With GW (G0W0@r2SCAN), we obtain for a Pt-on-Si substitution in pyrite-type SiN2 (1 in 8) a theoretical maximum gap around the Fermi energy of 5.119 eV and a theoretical HOMO-LUMO energy gap ΔE_HL of 5.119 eV.
Calculations on a Sn-on-Ta substitution in monoclinic lanthanum tantalate (25% Sn) with N12 yield a theoretical maximum gap around the Fermi energy of 3.536 eV and a theoretical HOMO-LUMO energy gap ΔE_HL of 0.000 eV.
Calculations on TlIO4 (I41/a) with RS-DDH+SOC yield a theoretical maximum gap around the Fermi energy of 3.864 eV and a theoretical HOMO-LUMO energy gap ΔE_HL of 3.864 eV.
With DD-RSH-CAM, we obtain for Hf3ZrO8 (Pm) a theoretical maximum gap around the Fermi energy of 5.707 eV and a theoretical HOMO-LUMO energy gap ΔE_HL of 5.707 eV.
With DFT-HSE06, we obtain for Mo substituting for Zn in wurtzite ZnSe (P63mc) (1 in 18) (remark: doubtful: a missing or small moment may come from starting with too little spin, or none) a theoretical maximum gap around the Fermi energy of 1.433 eV, a theoretical HOMO-LUMO energy gap ΔE_HL of 0.990 eV, a total spin moment m_s of the cell of 0.000 Bohr magnetons and a maximum atom-resolved spin moment of 0.001 Bohr magnetons. In the lab, undoped ZnSe (wurtzite, P63mc) shows a band gap of 2.8 eV (300 K, direct).
With DD-RSH-CAM, we obtain for KAgCO3 (Ibca) a theoretical maximum gap around the Fermi energy of 5.663 eV and a theoretical HOMO-LUMO energy gap ΔE_HL of 5.663 eV.
Calculations on an As-on-Te substitution (site 5 of 5) in Bi4STe5 (P1) (1 in 15) with r2SCAN+D3(BJ)-ATM yield a theoretical maximum gap around the Fermi energy of 0.605 eV and a theoretical HOMO-LUMO energy gap ΔE_HL of 0.000 eV.
Calculations on neutral Pb on the Hg site in Pb2HgS2I2 (C2/m) (35-atom cell) with r2SCAN+rVV10 yield a theoretical maximum gap around the Fermi energy of 2.090 eV and a theoretical HOMO-LUMO energy gap ΔE_HL of 2.090 eV.
Calculations on a F-on-C substitution in copper(I) tetracyanoborate (CuBC4N4) (P-43m) (1 in 16) with DFT-HSE06 (remark: doubtful: this method may have relaxed the cell to another structure than the given one) yield a theoretical maximum gap around the Fermi energy of 1.747 eV, a theoretical HOMO-LUMO energy gap ΔE_HL of 1.747 eV and a maximum atom-resolved spin moment of 0.836 Bohr magnetons.
Calculations on neutral Pb on the Se site in Li2PbGeSe4 (I-42m) (32-atom cell) with DFT-HSE06 yield a theoretical maximum gap around the Fermi energy of 0.652 eV and a theoretical HOMO-LUMO energy gap ΔE_HL of 0.652 eV.
With GW (G0W0@PBE), we obtain for double perovskite strontium aluminum tantalate (Fm-3m) a theoretical maximum gap around the Fermi energy of 5.442 eV and a theoretical HOMO-LUMO energy gap ΔE_HL of 5.442 eV.
Calculations on P substituting for Se (site 1 of 3) in CdHg3Se4 (Pmn21) (1 in 16) with DFT-HSE06 yield a theoretical maximum gap around the Fermi energy of 0.264 eV and a theoretical HOMO-LUMO energy gap ΔE_HL of 0.000 eV.
Calculations on neutral Sb on the As site (site 2 of 3) in Ga8P2As3Sb3 (P3m1) (48-atom cell) with r2SCAN0 yield a theoretical maximum gap around the Fermi energy of 0.793 eV and a theoretical HOMO-LUMO energy gap ΔE_HL of 0.793 eV.
With rVV10, we obtain for a neutral S-site vacancy (next to 3 Ti) in HfTiS4 (P21/m) (36-atom cell) (remark: doubtful: the moment doesn't fit the electron count, so bands are partly filled on this k-mesh) a theoretical maximum gap around the Fermi energy of 0.564 eV and a theoretical HOMO-LUMO energy gap ΔE_HL of 0.000 eV.
With HSE12, we obtain for a Sc-on-Y substitution (6-fold site) in Y3CuO6 (P-1) (1 in 9) (remark: doubtful) a theoretical maximum gap around the Fermi energy of 2.860 eV.
Calculations on neutral Mg on the La site in double perovskite MgLa2GeO6 (30-atom cell) with DFT-r2SCAN yield a theoretical maximum gap around the Fermi energy of 4.842 eV and a theoretical HOMO-LUMO energy gap ΔE_HL of 0.000 eV.
Calculations on a N-on-O substitution (next to 2 Nb) in K3Nb2BiO9 (P-3m1) (1 in 18) with DFT-HSE06 yield a theoretical maximum gap around the Fermi energy of 0.751 eV, a theoretical HOMO-LUMO energy gap ΔE_HL of 0.000 eV, a total spin moment m_s of the cell of 1 Bohr magnetons and a maximum atom-resolved spin moment of 0.638 Bohr magnetons.
Calculations on a Ru-on-Ti substitution in beta-aluminum titanate (Cmcm) (25% Ru) with GW (G0W0@r2SCAN) yield a theoretical maximum gap around the Fermi energy of 2.015 eV and a theoretical HOMO-LUMO energy gap ΔE_HL of 2.015 eV.
Calculations on a neutral interstitial He atom in CrMnSb2O8 (Cmmm) (24-atom cell) with DFT-HSE06 (remark: not the ground state) yield a theoretical maximum gap around the Fermi energy of 2.026 eV, a theoretical HOMO-LUMO energy gap ΔE_HL of 2.026 eV, a total spin moment m_s of the cell of 14 Bohr magnetons and a maximum atom-resolved spin moment of 3.775 Bohr magnetons.
With DD-r2SCANH, we obtain for β-indium monoselenide (P63/mmc) a theoretical maximum gap around the Fermi energy of 1.597 eV and a theoretical HOMO-LUMO energy gap ΔE_HL of 1.597 eV. In experiments on it, the band gap is 1.34 eV (12 K, photoluminescence).
Calculations on a neutral interstitial H atom in calcium fluoride (CaF2) (Pnma) (24-atom cell) with DFT-HSE06 yield a theoretical maximum gap around the Fermi energy of 4.378 eV, a theoretical HOMO-LUMO energy gap ΔE_HL of 4.378 eV and a total spin moment m_s of the cell of 1 Bohr magnetons. Experimentally, undoped CaF2 (Fm-3m) has a band gap of 12.6 eV.
Calculations on a neutral O-site vacancy in MgCdO2 (I-42d) (32-atom cell) with AM05 yield a theoretical maximum gap around the Fermi energy of 0.947 eV and a theoretical HOMO-LUMO energy gap ΔE_HL of 0.947 eV.
With TASK, we obtain for a C-on-O substitution (site 1 of 2) in zinc tantalate (ZnTa2O6) (P42/mnm) (8.33% C) a theoretical maximum gap around the Fermi energy of 1.140 eV and a theoretical HOMO-LUMO energy gap ΔE_HL of 1.140 eV. When undoped ZnTa2O6 (Pbcn) is measured, the band gap is 4.36 eV.
Calculations on a S-on-P substitution (site 3 of 3) in CuSi2P3 (Cc) (1 in 18) with DFT-r2SCAN yield a theoretical maximum gap around the Fermi energy of 0.500 eV and a theoretical HOMO-LUMO energy gap ΔE_HL of 0.000 eV.
With PBEsol0, we obtain for a Pb-on-Ge substitution (site 4 of 12) in Ge3Si (R3m) (1 in 36) a theoretical maximum gap around the Fermi energy of 1.488 eV and a theoretical HOMO-LUMO energy gap ΔE_HL of 1.488 eV.
With DFT-r2SCAN, we obtain for a freestanding sheet of Sc2S2BrI a theoretical maximum gap around the Fermi energy of 2.206 eV and a theoretical HOMO-LUMO energy gap ΔE_HL of 2.206 eV.
With GW (G0W0@HSE06), we obtain for GaPSe4 (P-42c) a theoretical maximum gap around the Fermi energy of 2.819 eV and a theoretical HOMO-LUMO energy gap ΔE_HL of 2.819 eV.
With DFT-PBEsol, we obtain for a Br-on-Cl substitution (site 2 of 3) in silver chloride (AgCl) (R3m) (1 in 12) a theoretical maximum gap around the Fermi energy of 1.028 eV and a theoretical HOMO-LUMO energy gap ΔE_HL of 1.028 eV. In experiments on undoped AgCl (rock-salt, Fm-3m), the band gap is 3.2 eV (300 K, indirect).
Calculations on Zn8S4Se3Te (P3m1) with r2SCAN50 yield a theoretical maximum gap around the Fermi energy of 3.632 eV and a theoretical HOMO-LUMO energy gap ΔE_HL of 3.632 eV.
Calculations on a N-on-O substitution in CdCoC2O6 (R-3) (1 in 24) with HISS (remark: doubtful) yield a theoretical maximum gap around the Fermi energy of 3.916 eV.
Calculations on tribarium silicate (Ba3SiO5) (I4/mcm) with MGGAC yield a theoretical maximum gap around the Fermi energy of 4.140 eV and a theoretical HOMO-LUMO energy gap ΔE_HL of 4.140 eV.
Calculations on a sheet of Cu2SnBr6 with DFT-PBEsol yield a theoretical maximum gap around the Fermi energy of 2.440 eV and a theoretical HOMO-LUMO energy gap ΔE_HL of 0.384 eV.